Mg3ZnO4 (space group #221) was studied in PET-OMAD-S (machine-learned potential), where its shear modulus (Hill average) equals 113.5 GPa, its Young's modulus (Hill average) equals 279.3 GPa, its highest zone-centre vibration of the computed cell equals 519.9 cm⁻¹, its energy of mixing from MgO and ZnO in the Fm-3m structure equals -8.013 meV/atom, its Poisson's ratio (Hill average) equals 0.231 and its longitudinal speed of sound in a polycrystal equals 8.548 km/s.
Within r²SCAN, hcp Ca (space group P63/mmc) (started as hcp) is found to have a density of states within about 0.2 eV of the Fermi level of 1.154 states/eV per atom, a mean Fermi velocity of 4.151 10⁵ m/s, a Drude plasma energy (mean over directions) of 3.820 eV, a Drude plasma energy (in the basal plane) of 3.575 eV, a Drude plasma energy (along c) of 4.267 eV and a resistivity times mean free path, ρλ (mean over directions) of 16.76 10⁻¹⁶ Ω m².
Within LDA, Pt2Al3 (space group #164) (under uniaxial strain of -0.5% in the [0001] direction) is found to have a density of states within about 0.2 eV of the Fermi level of 0.174 states/eV per atom.
rocksalt HfC was studied in GGA-PBEsol, where its density equals 12.96 g/cm³, its mean distance to the nearest neighbour equals 2.303 Å, its lattice constant a equals 4.605 Å and its mean distance from the Hf site to its 6 nearest neighbours equals 2.303 Å. Measurements on it find a density of 12.67 g/cm³ (fcc) and a = 4.636 Å (X-ray diffraction).
Within PET-MAD-S 1.6 (machine-learned potential), AuAgIn (space group #216) is found to have a volume of 22.3 Å³ per atom.
WC-type MoP (under uniaxial strain of -0.8% in the [0001] direction) was studied in r²SCAN, where its phonon-limited resistivity at 300 K equals 11.0 μΩ cm.
NaHF2 (space group R-3m) (at 6 GPa) was studied in LDA, where its volume equals 9.8 Å³ per atom. Measurements on NaHF2 (R-3m) at ambient pressure find a volume of 11.98 Å³/atom (diffraction).
Within GGA-PBEsol, Ta2RuPt (space group #139) is found to have a lowest optical phonon at the zone centre (negative if imaginary) of 111.3 cm⁻¹, a resistivity from phonons at 300 K (in the basal plane) of 14.49 μΩ cm, a resistivity from phonons at 300 K (along c) of 22.81 μΩ cm, an electron-phonon coupling constant λ of 0.610 and an electrons' mean free path at 300 K of 6.466 nm.